In experiments on CuInTe2 (I-42d), the band gap is 0.95 eV (chalcopyrite, 298 K). Calculations on CuInTe2 (I-42d) with DFT-HSE06 yield a calculated E_gap of 1.04 eV.
Calculations on KCl3 (#58) with r2SCAN+rVV10 yield a formation energy with respect to competing phases of 19 meV atom⁻¹.
With our DFT code (PBEsol), we obtain for MgO: MgO with 2 B, 1 C and 2 O added, and 2 Mg removed, structure d4c10a an E_rel (start = 0) of 0.66 eV.
Calculations on Sc2Ir3Ga (#194) with DFT-r2SCAN yield a formation energy per atom of -0.91 eV/atom.
With VASP (tuned hybrid, single points), we obtain for h⁺ in In2O3 (corundum) at −2.5% and +2% strain a self-localisation energy of 0.304 eV, an activation barrier for site-to-site hopping of 0.248 eV and an optical trap depth E_opt of 1.54 eV.
With DFT-r2SCAN, we obtain for Mg2Rh4Ge2H (#12) (no spin) a formation energy per atom of -0.49 eV/atom.
Calculations on Ba2ThN2 (#164) with r2SCAN+rVV10 yield a total magnetic moment per atom of 0.00 μB/atom.
Calculations on a He interstitial defect (He_{i}) in Zr4Al3Ge (#25) with DFT-r2SCAN yield an interstitial helium binding energy of -2.25 eV, a ΔV_rel(He_i) of 2.9 Å3 and a change in total magnetic moment of the cell on adding one He atom of 0.00 μB.
Calculations on Mg4Rh3PtAl (I4mm) with DFT-r2SCAN yield a formation energy per atom of -0.73 eV/atom.
With HSE06+D3, we obtain for GaAlN2 (#160) a formation energy per atom of -1.10 eV/atom.
With DFT-r2SCAN, we obtain for PrCo2As2 (I4/mmm) (remark: 4f moments left out; the magnetic order is undecided) a maximum local magnetic moment of 0.99 μB, a saturation magnetic polarisation Js of 0.26 T, an absolute spin polarisation at the Fermi level of 6 % and a min(E_non-FM) − EFM of 4 meV per magnetic atom.
Calculations on CsRhP (#129) with vdW-DF3-opt2 yield a total magnetic moment per atom of 0.00 μB/atom.
With r2SCAN, from the elastic constants, we obtain for Mg2ZnO3 (#164) a compressional wave speed in the polycrystal of 8.12 km/s, a shear-wave speed in the polycrystal of 4.68 km/s and an elastic Debye temperature of 727 K.
With DFT-r2SCAN, we obtain for ZrPd2P2 (#164) an average volume per atom of 16.6 Å³/atom.
Calculations on Y2RuGa (102) (#123) with r2SCAN+rVV10 yield a surface energy σ of 1.45 J m⁻².
Calculations on Zn-doped CuInSe2 (10^19 cm⁻³) grown at 950 °C with an anion share of 0.85 and a Cu share of 1 with our DFT code (r2SCAN) yield an acceptor transition level relative to the VBM of 0.0386 eV, a log10 of the solubility limit in cm⁻³ of 21.44 and a μ − μ_sat of -0.637 eV.
With r2SCAN+rVV10, we obtain for CsHf2TiTe2 (001) (#123) a surface energy σ of 0.27 J m⁻².
Calculations on CsPt2Sb2 (I4/mmm) with r2SCAN+rVV10 yield a total magnetic moment per atom of 0.00 μB/atom.
Experimentally, IrSi (Pnma) has a work function of 5.08 eV (photoemission in UHV). Calculations on IrSi (10-10) (#194) with DFT-PBE yield an E_vac − EF of 4.76 eV.
Calculations on ScInP2S6 (#147) with HSE06+D3 yield a formation energy per atom of -0.74 eV/atom.
Calculations on Be3Te2I2 (#122) with DFT-HSE06 yield a calculated E_gap of 3.41 eV.
When ZrNiSn (F-43m) is measured, the density is 7.81 g/cm³ (MgAgAs type, X-ray density, X-ray powder diffraction). With r2SCAN+rVV10, we obtain for half-Heusler ZrNiSn (#216) a volumetric mass density of 7.88 g/cm³, a formation energy with respect to competing phases of -191 meV atom⁻¹ and a cohesion energy of 5.56 eV/atom.
With DFT-r2SCAN, we obtain for LaNi3CuZn (001) (#10) a r2SCAN activation energy for dissociation of adsorbed NH3 of 0.72 eV, a r2SCAN NH3(g) dissociative chemisorption barrier of 0.02 eV, a r2SCAN dissociative adsorption energy of NH3 (adjacent fragments) of -1.88 eV, an energy of the NH3 dissociation transition state with the r2SCAN functional of 0.02 eV and an adsorption energy of intact NH3 (r²SCAN) of -0.70 eV.
Calculations on the (001) surface of NaAg2TaS4 (I-42m) with HSE06, with the vacuum from r2SCAN+rVV10 yield a HSE06 ionisation potential (IP) of 6.76 eV and a hybrid-functional (HSE06) electron affinity at the most stable facet of 4.08 eV.
With r2SCAN+rVV10, we obtain for ThCoH4 (#11) a total magnetic moment per atom of 0.00 μB/atom.
Calculations on La2TeS2 (Immm) with DFT-HSE06 yield a calculated direct band gap of 3.00 eV.
Calculations on Si: the Si(001) surface with 2 Sn and 1 H added, structure 8a2a2d with our DFT code (PBEsol) yield an E_rel (start = 0) of -0.58 eV.
With DFT-PBE, we obtain for LaN2 (101) (#140) (remark: perhaps lowered by a distortion) a surface energy σ of 0.17 J m⁻².
Experiment gives FeOF (rutile, P42/mnm) a density of 4.53 g/cm³ (directly observed density). Calculations on FeOF (#59) with r2SCAN+rVV10 yield a volumetric mass density of 4.63 g/cm³, a formation energy with respect to competing phases of 81 meV atom⁻¹ and a cohesion energy of 4.95 eV/atom.
Calculations on the Os/Co3/Ag1 stack under +0.5% strain with DFT-PBEsol yield a strain energy of the magnetic and capping layers of 2.31 J m⁻².
Calculations on K7NaSc8Cl16F16 (001) (#42) with DFT-r2SCAN yield a surface energy σ of 0.24 J m⁻².
With optB86b-vdW, we obtain for InSnF3 (R3c) a calculated direct band gap of 2.69 eV.